1. NaMnF3 (space group Pnma): PBE+D3 volume 12.8 Å³/atom; vs observed: volume = 12.76 Å³/atom (diffraction)
2. Heusler Rh2MnSn (space group Fm-3m): GGA-PBE volume 15.5 Å³/atom; vs observed: volume = 15.20 Å³/atom (diffraction)
3. K3Nb2AsSe11 (space group Cc): MS2 volume 28.6 Å³/atom; vs observed: volume = 27.76 Å³/atom (diffraction)
4. MgIn2S4 (space group Imma): vdW-DF3-opt2 volume 22.3 Å³/atom; vs observed: MgIn2S4 (Fd-3m): volume = 21.80 Å³/atom (diffraction)
5. europium (Eu) (space group Im-3m, cubic): rev-vdW-DF2 volume 39.1 Å³/atom
6. NaIn(TeO3)2 (space group Pbca, orthorhombic): HSE volume 15.2 Å³/atom; vs observed: volume = 14.96 Å³/atom (298 K, diffraction)
7. EuPd2Si2 (space group I4/mmm): r2SCAN+D4 volume 17.6 Å³/atom
8. bixbyite indium(III) oxide: HSE volume 13.0 Å³/atom; vs observed: volume = 12.94 Å³/atom (diffraction)
9. C15 TaV2: RPBE volume 15.4 Å³/atom; vs observed: volume = 15.29 Å³/atom (diffraction)
10. fct iron platinum: rVV10 volume 14.3 Å³/atom; vs observed: volume = 13.70 Å³/atom (diffraction)
11. hexavanadium tridecaoxide (V6O13) (space group C2/m, monoclinic): MS2 volume 11.4 Å³/atom; vs observed: volume = 11.49 Å³/atom (diffraction)
12. C15 ErPt2: r²SCAN volume 18.3 Å³/atom; vs observed: volume = 18.11 Å³/atom (diffraction)